Simulation summary

Compound & Symmetry & System & Theory & Remark & Result & measured \\
\hline
BaIrAsF & P4/nmm, no. 129 & Ir-193 Mossbauer data & r2SCAN meta-GGA & - & Mössbauer quadrupole splitting of iridium -0.07 mm/s & - \\
Rb & Im$\bar{3}$m, no. 229 & - & MS2 & - & modulus of elasticity in shear (isotropic) 0.961 GPa; isotropic Young's modulus 2.59 GPa; isotropic Poisson's ratio 0.348; C$_{11}$ 3.2 GPa; C$_{12}$ 2.7 GPa; C$_{13}$ 2.7 GPa & shear modulus = 0.912 GPa (bcc (A2)), Young's modulus = 2.35 GPa (bcc, 298 K), Poisson's ratio = 0.352 (Voigt-Reuss-Hill average of measured elastic constants), C11 = 2.96 GPa (bcc), C12 = 2.44 GPa (bcc) \\
AlGaAs$_{2}$ (001) [P$\bar{4}$m2] [zincblende (100)]/ZnSnAs$_{2}$ (100) [I$\bar{4}$2d], fit 4 & - & - & HSE06 hybrid DFT & not checked against measurements & E$_{v}$(AlGaAs$_{2}$) - E$_{v}$(ZnSnAs$_{2}$) -0.38 eV; E$_{c}$(AlGaAs$_{2}$) - E$_{c}$(ZnSnAs$_{2}$) 0.72 eV & - \\
Mn$_{4}$Pd$_{15}$Au & P4/mmm, no. 123 & Au-197 Mossbauer data & r2SCAN meta-GGA & - & Mössbauer quadrupole splitting of gold 0.18 mm/s; V$_{zz}$(Au) 1.70 ×10²¹ V/m²; η of the EFG at Au 0.00 & - \\
SrLa$_{3}$Mn$_{4}$O$_{12}$ & Im$\bar{3}$m, no. 229 & - & r2SCAN meta-GGA & - & Curie temperature T$_{C}$ 481 K; mean-field ordering temperature 601 K; Weiss temperature 601 K; spin wave (SW) bandwidth W$_{SW}$ 133 meV; spin-wave stiffness coefficient 323 meV Å²; exchange stiffness constant 8.3 pJ/m & La0.75Sr0.25MnO3 (alloy, R-3c): Curie temperature = 340 K (approximate) \\
Ca$_{3}$TaO$_{6}$ & C2/m, no. 12 & - & HSE06 hybrid DFT & - & largest unsigned sphere-projected magnetic moment among oxygen sites 0.50 μB & - \\
C2/c BiO2(111) on Fd-3m Si(111) & - & - & r2SCAN+rVV10 & - & work of separation 4.75 J m⁻²; interface dipole potential step ΔV 1.24 eV & - \\
ordered In$_{0.25}$Al$_{0.75}$N & Cm, no. 8 & - & r2SCAN meta-GGA & - & average linear CTE at 200 K 2.1 10⁻⁶/K; average linear CTE at 300 K 3.6 10⁻⁶/K; average linear CTE at 400 K 4.5 10⁻⁶/K; average linear CTE at 500 K 5.0 10⁻⁶/K; average linear CTE at 700 K 5.6 10⁻⁶/K; average linear CTE at 1000 K 5.9 10⁻⁶/K & - \\
Cu4AuGa & Pmmn & - & r2SCAN meta-GGA & - & V$_{zz}$(Au) 6.54 ×10²¹ V/m²; η of the EFG at Au 0.30; size of the Au NMR quadrupolar coupling C$_{Q}$ 86.5 MHz; Au NQR frequency ν$_{NQR}$ (highest line) 43.9 MHz & - \\
Ba$_{6}$IrSe$_{2}$I$_{3}$ & C2/m, no. 12 & - & r2SCAN+rVV10 & - & volume 39.7 A^3/atom & - \\
Ca$_{5}$Bi$_{2}$As & Pnma, no. 62 & - & r2SCAN+rVV10 & - & As 4p PDOS per atom integrated over occupied states 5.0; As 4p-band center vs. VBM (occupied states) -2.40 eV & - \\
AgCrZrSe$_{4}$ & Imma, no. 74 & - & r2SCAN + SOC & - & Cr orbital magnetic moment (spin quantization axis along b) 0.002 μB; orbital moment μ$_{L}$ of Cr for spins parallel to the a axis 0.001 μB & - \\
Ca2Rh3IrSi4 & P-4m2 & - & r2SCAN meta-GGA & - & V$_{zz}$(Ir) 18.1 ×10²¹ V/m²; η of the EFG at Ir 0.00 & - \\
CoZn$_{3}$ & P6$_{3}$/mmc, no. 194 & - & r2SCAN meta-GGA & With all its spins parallel, the crystal lies 67 meV per spin above this order in r2SCAN, which is far more than in the model. So its spins don't follow the model, and none of these values can be relied on & Weiss temperature 27 K & - \\
YCo$_{9}$Si$_{4}$ & I4/mcm, no. 140 & - & r2SCAN + SOC & - & MAE per unit volume 0.51 MJ/m³; magnetic anisotropy energy (MAE) 0.060 meV per magnetic atom; μ₀H_K 1.8 T; dimensionless magnetic hardness (κ) 1.15; theoretical (BH)_max 96 kJ/m³ & - \\
LiZnSb & F$\bar{4}$3m, no. 216 & - & HSE06 + SOC & - & Seebeck coefficient S of the undoped material at 600 K 100 uV/K & - \\
SrIr$_{6}$SiAs$_{3}$ & P$\bar{6}$m2, no. 187 & - & r2SCAN meta-GGA & - & Pugh's ratio B/G 3.97 & - \\
SiGe–amorphous Sr$_{0.8}$Hf$_{0.2}$O$_{0.73}$N$_{0.31}$ interface & - & - & r2SCAN meta-GGA & a learned potential made the glass; this method failed its lab check & dielectric film density 5.160 g/cm^3; optical dielectric constant of the insulator 3.971 & - \\
TaVPd$_{6}$ & P4/mmm, no. 123 & - & r2SCAN meta-GGA & - & V$_{zz}$(Ta) -5.75 ×10²¹ V/m²; η of the EFG at Ta 0.20; size of the Ta NMR quadrupolar coupling C$_{Q}$ 440 MHz; Ta NQR frequency ν$_{NQR}$ (highest line) 94.0 MHz; V$_{zz}$(V) 2.49 ×10²¹ V/m²; η of the EFG at V 0.12 & - \\
AgScP$_{2}$O$_{7}$ & C2, no. 5 & at 300 K & r2SCAN meta-GGA & - & frequency at 50% cumulative lattice thermal conductivity 116 cm-1; frequency at 90% cumulative lattice thermal conductivity 387 cm-1 & - \\
Sc2HfZr4Ti & P4/mmm & - & r2SCAN meta-GGA & - & Weiss temperature -271 K & - \\
SrCrIrP$_{2}$ & I$\bar{4}$m2, no. 119 & - & r2SCAN meta-GGA & - & V$_{zz}$(Ir) 14.2 ×10²¹ V/m²; η of the EFG at Ir 0.00; size of the Ir NMR quadrupolar coupling C$_{Q}$ 280 MHz; Ir NQR frequency ν$_{NQR}$ (highest line) 140 MHz & - \\
La$_{2}$AlSi & P2$_{1}$/m, no. 11 & - & r2SCAN meta-GGA & - & lanthanum 5d density of states at the Fermi energy per eV per lanthanum atom 0.60; lanthanum 4f density of states at the Fermi energy per eV per lanthanum atom 0.046; aluminum 3p density of states at the Fermi energy per eV per aluminum atom 0.14; silicon 3p density of states at the Fermi energy per eV per silicon atom 0.11 & - \\
Ga3AlO6 & R-3 & holes & r2SCAN + SOC & - & peak τ-scaled power factor σS²/τ at 600 K 43 ×10¹⁰ W/(m K² s); peak τ-scaled power factor σS²/τ at 900 K 48 ×10¹⁰ W/(m K² s) & - \\